crystal & space group & theory & remark & result & experimental value \\
\hline
titanite-type CaSi$_{2}$O$_{5}$ & C2/c, #15 & r2SCAN+D3 & - & a 6.323 Å; lattice parameter b 8.372 Å; lattice parameter c 6.537 Å; β 113.18 ° & a = 6.342 Å (single crystal, single-crystal X-ray diffraction at room pressure, on the paper's own axes) \\
CdI2-type cobaltous bromide & - & DFT (r2SCAN) & - & a 3.746 Å; lattice parameter c 6.346 Å & a = 3.728 Å (CdI2 type) \\
LiBaB$_{9}$O$_{15}$ & R$\bar{3}$c, #167 & r2SCAN+rVV10 & - & a 10.949 Å; lattice parameter c 17.022 Å & a = 10.964, c = 17.033 Å (293 K, diffraction) \\
zircon-type yttrium(III) phosphate & - & r2SCAN+D4 & - & a 6.882 Å; lattice parameter c 6.017 Å & a = 6.882, c = 6.018 Å (zircon) \\
C49 zirconium disilicide & - & optB88-vdW & - & a 3.712 Å; lattice parameter b 14.955 Å; lattice parameter c 3.681 Å & a = 3.706, b = 14.735, c = 3.672 Å (diffraction, on the paper's own axes) \\
spinel zinc gallium oxide & - & B3LYP & - & a 8.410 Å & a = 8.334 Å (cubic normal spinel) \\
full-Heusler Ni$_{2}$MnSn & - & r2SCAN+D3 & - & a 5.990 Å & a = 6.053 Å (L21, 298 K) \\
NaCrSi2O6 & C2/c & revPBE & - & a 9.799 Å; lattice parameter b 8.870 Å; lattice parameter c 5.370 Å; β 107.72 ° & a = 9.567, b = 8.695, c = 5.263 Å (10 K, neutron powder diffraction, on the paper's own axes) \\
HfRh & Pm$\bar{3}$m, #221 & DFT-PBEsol & - & a 3.232 Å & a = 3.227 Å (CsCl type, X-ray diffraction) \\
KDP-type monoammonium arsenate & - & vdW-DF-cx & - & a 7.593 Å; lattice parameter c 7.867 Å & a = 7.679, c = 7.715 Å (tetragonal, paraelectric, 216 K) \\
Ba4Au3Ge20 & Pm-3n & DFT-PBEsol & - & a 10.779 Å & a = 10.799 Å (diffraction) \\
BSb (boron antimonide) & F$\bar{4}$3m, #216 & r2SCAN-L & - & a 5.258 Å & - \\
β-iron monoboride & Pnma, #62 & DFT (r2SCAN) & - & a 5.487 Å; lattice parameter b 2.927 Å; lattice parameter c 4.048 Å & a = 5.501, b = 2.948, c = 4.06 Å (powder X-ray diffraction, on the paper's own axes) \\
chalcopyrite AgGaS2 & I-42d & DFT-PBEsol & - & a 5.653 Å; lattice parameter c 10.493 Å & a = 5.757 Å \\
hexagonal vanadium diboride & - & optB88-vdW & - & a 2.992 Å; lattice parameter c 3.046 Å & a = 3, c = 3.05 Å (AlB2 type, approximate) \\
polydymite (trinickel tetrasulfide) & - & MS2 & - & a 9.487 Å & a = 9.471 Å \\
LiBaF$_{3}$ (barium lithium fluoride) & Pm$\bar{3}$m, #221 & RPBE & - & a 4.120 Å & a = 3.996 Å (inverse cubic perovskite, X-ray powder diffraction) \\
alpha-manganous sulfide & - & DFT-PBE & - & a 5.133 Å & a = 5.21 Å (NaCl type (B1), 299 K) \\
lawrencite (iron dichloride) & R$\bar{3}$m, #166 & r2SCANh & - & a 3.586 Å; lattice parameter c 18.257 Å & a = 3.593, c = 17.58 Å (lawrencite, rhombohedral) \\
orthorhombic silicon(IV) selenide & - & B3LYP & it relaxed far from the starting structure & a 10.266 Å; lattice parameter b 17.282 Å; lattice parameter c 5.999 Å & a = 5.998, b = 9.669, c = 5.851 Å (diffraction, on the paper's own axes) \\
perovskite KNiF3 & Pm-3m & HSE06+D3 & - & a 3.993 Å & a = 4.01 Å (perovskite) \\
PbFeO(BO$_{3}$) & Pnma, #62 & hybrid DFT (HSE06) & - & a 7.299 Å; lattice parameter b 5.995 Å; lattice parameter c 8.215 Å & a = 7.009, b = 5.941, c = 8.334 Å (X-ray diffraction, on the paper's own axes) \\
Tb$_{4}$GaSbS$_{9}$ & Aea2, #41 & vdW-DF3-opt2 & - & a 13.477 Å; lattice parameter b 13.766 Å; lattice parameter c 13.989 Å & a = 13.53, b = 13.85, c = 14.05 Å (293 K, diffraction, on the paper's own axes) \\
ottemannite ditin trisulfide & - & SCAN & - & a 9.108 Å; lattice parameter b 3.758 Å; lattice parameter c 14.303 Å & a = 8.864, b = 3.747, c = 14.02 Å (diffraction, on the paper's own axes) \\
CaFe$_{4}$Sb$_{12}$ skutterudite & - & DFT (r2SCAN) & - & a 9.199 Å & a = 9.162 Å (filled skutterudite) \\
MnPSe$_{3}$ (manganese selenophosphate) & R$\bar{3}$, #148 & MS2 & - & a 6.358 Å; lattice parameter c 21.317 Å & a = 6.38, c = 20.023 Å (295 K, powder X-ray diffraction) \\
SrAl2O4 & P21 & SCAN & - & a 5.155 Å; lattice parameter b 8.776 Å; lattice parameter c 8.419 Å; β 93.60 ° & a = 8.447, b = 8.816, c = 5.163 Å (diffraction, on the paper's own axes) \\
Ti$_{3}$SiC$_{2}$ (titanium carbosilicide) & P6$_{3}$/mmc, #194 & DFT (r2SCAN) & - & a 3.068 Å; lattice parameter c 17.676 Å & a = 3.062 Å (hexagonal) \\
YNiAl & P$\bar{6}$2m, #189 & DFT-PBE & - & a 7.040 Å; lattice parameter c 3.837 Å & a = 7.045, c = 3.845 Å (hexagonal ZrNiAl type, 300 K, powder XRD) \\
Y$_{2}$Fe$_{14}$B & P4$_{2}$/mnm, #136 & revPBE+D3 & - & a 8.626 Å; lattice parameter c 11.762 Å & a = 8.77, c = 12.04 Å (tetragonal R2Fe14B) \\
monazite-type strontium chromate(VI) & - & r2SCANh & - & a 6.721 Å; lattice parameter b 7.376 Å; lattice parameter c 8.578 Å; β 126.56 ° & a = 7.065, b = 7.376, c = 6.741 Å (monazite-type, P21/n setting, powder XRD, on the paper's own axes) \\
HfRh$_{3}$ & Pm$\bar{3}$m, #221 & LAK & - & a 3.974 Å & a = 3.911 Å (Cu3Au type) \\